compound	space group	system	theory	remark	result	observed
TiGeSi4N8	F-43m	-	PET-MAD-S 1.6+D3(BJ) (machine-learned potential)	-	incompressibility 268 GPa	-
Ca3Co3B4O12	R3	-	PBE+U	-	cell length a 8.544 Å; length of lattice vector c 12.70 Å	-
KCrO2	C2/m	+1% isotropic strain within the (100) plane	PET-OMat-S (machine-learned potential)	-	mean atomic volume 13 A^3/atom	unstrained KCrO2 (R-3m): volume 11.97 Å³/atom (diffraction)
MnCl2	R-3m	on the lattice of CoCl2	DFT-HSE06	-	highest spin moment of any atom 4.475 μ_B	-
Ba2ZrGeO6	Amm2	-	DFT-PBEsol	-	incompressibility 125 GPa	-
RuGe	Pm-3m	-	DFT-r2SCAN	-	mean atomic volume 14 A^3/atom	-
CoNiSi2	Pmn2_1	constrained to the CoNiGe2 lattice	DFT-PBE	-	electronic density of states near the Fermi level (within about 0.2 eV) 0.355 states/eV per atom	-
Fe4Co3Ni	I4/mmm	-	LDA (VWN)	-	electronic density of states near the Fermi level (within about 0.2 eV) 1.157 states/eV per atom; spin polarisation near the Fermi level -72.52 %; highest spin moment of any atom 2.717 μ_B	-
CaIn2Se4	I-42m	-	DFT-PBE	-	hole effective mass m_h* harmonically averaged over directions 1.487 m_e	-
KVOSe	Pmm2	-	DFT-PBEsol	-	ΔH_f -1.3 eV atom⁻¹	-
V3WS4Se4	P-6m2	-	DFT (LDA)	-	calculated E_gap 0.0 eV	-
Li2AuGe	F-43m	-	r2SCAN+D3(BJ)	-	calculated E_gap 0.0 eV	-
Ga8P7As	F-43m	+2.25% isotropic strain within the (111) plane	DFT-PBE	-	energy relative to the unstrained structure 10.38 meV/atom	-
TiO2-II	-	[010] axis strained uniaxially by +1%	DFT-PBEsol	-	mean atomic volume 10 A^3/atom	unstrained TiO2 (P42/mnm): volume 10.39 Å³/atom (diffraction)
Heusler LaAg2In	-	(110) plane strained biaxially by +3%, remaining dimensions unchanged	DFT-r2SCAN	-	electronic density of states near the Fermi level (within about 0.2 eV) 0.399 states/eV per atom; Fermi-surface average of v_F 6.261 10⁵ m/s; energy relative to the unstrained structure 18.45 meV/atom; mean in-plane stress (negative in compression) 3.904 GPa	-
PbGe7	Pmm2	-	SevenNet-l3i5 (machine-learned potential)	-	lowest zone-center optical phonon frequency (negative if imaginary) 40.22 1/cm	-
YInGa2Al2Sb6	Cm	-	DFT-PBEsol	doubtful: the gap is so narrow that the bands may be inverted	hole effective mass m_h* harmonically averaged over directions 0.106 m_e	-
CoRuAl2	P4/mmm	-	DFT-PBEsol	-	lowest zone-center optical phonon frequency (negative if imaginary) 183.1 1/cm	-
NaScHf2O6	Pmm2	-	DFT-PBEsol	-	mean atomic volume 13 A^3/atom	-
W2Re2S3Se5	P3m1	-	PBE+D3(BJ)	-	mean atomic volume 19 A^3/atom	-
Sn2NF	Pmn2_1	-	rev-vdW-DF2	-	mean atomic volume 19 A^3/atom	-
BaP2	P6/mmm	-	DFT-PBE	-	mean atomic volume 25 A^3/atom	-
WAs2	P6_222	-	DFT-r2SCAN	-	electronic density of states near the Fermi level (within about 0.2 eV) 0.481 states/eV per atom	-
PbCdSe2	P4/mmm	-	PET-OMAD-S (machine-learned potential)	-	C44 15.06 GPa; Poisson's ratio ν_H in the Hill approximation 0.303; polycrystalline P-wave velocity 3.392 km s⁻¹; shear sound speed (polycrystalline) 1.802 km s⁻¹; elastic-constant Debye temperature T_D 203.7 K	-